First-principles data

| formula | symmetry | case | functional | volume [Å³/atom] | lab value |
|---|---|---|---|---|---|
| tin triphosphide | Pmm2 | - | LDA | 18.4 | SnP3 (R-3m): volume = 20.65 Å³/atom (diffraction) |
| ordered Cd0.5Hg0.5Se | Cm | - | LDA | 27.8 | - |
| MgO2 | Pa-3 | - | PET-OMAD-S (machine-learned potential) | 9.5 | - |
| hexagonal YPdAl | P-62m | - | WC | 19.4 | - |
| ZrNi2In | P63/mmc | - | HSE06 | 15.9 | - |
| CaAu2Al | R-3m | - | PBEsol | 21.0 | - |
| RbLaTl2I6 | R3 | - | SevenNet-0 (machine-learned potential) | 52.9 | - |
| ordered Hf0.5Zr0.5TiNbN3 | Amm2 | - | r2SCAN | 10.8 | - |
| copper indium diselenide | P3m1 | - | PET-OMAD-S (machine-learned potential) | 24.0 | CuInSe2 (I-42d): volume = 24.26 Å³/atom (diffraction) |
| PbSnSSe | R3m | +1.6% uniaxial strain along [1-100] | LDA | 25.5 | - |
| RuRh2Pt | I-4m2 | - | TM | 14.0 | - |
| cadmium tin nitride | I-42d | - | CAM-B3LYP | 15.5 | - |
| WAlO4 | Cmmm | - | vdW-DF-cx | 10.0 | WAlO4 (C2/m): volume = 9.78 Å³/atom (diffraction) |
| NbSiAs | P4/nmm | - | PBEsol | 15.9 | volume = 16.04 Å³/atom (diffraction) |
| Hf2As3S | P4mm | - | rev-vdW-DF2 | 18.7 | - |
| V3Te | Pm-3m | - | MACE-MPA-0 (machine-learned potential) | 15.1 | - |